Calculated properties

GW (G₀W₀@r²SCAN) predicts that HgCdAgBSe4 (space group #82) (uniaxial strain ∥ [100]: +1%) has a calculated Eg^dir of 0.783 eV.

DFT-HSE06 gives FeSi-type RuSi (space group #198) (uniaxially strained by +2.4% along [110], zero transverse strain) a calculated Eg^dir of 0.844 eV, a ΔE vs. the undeformed cell of 9.536 meV/atom and a uniaxial stress (tension positive) of 9.627 GPa. Experiment gives unstrained RuSi (P213) a band gap of 0.26 eV (electrical transport).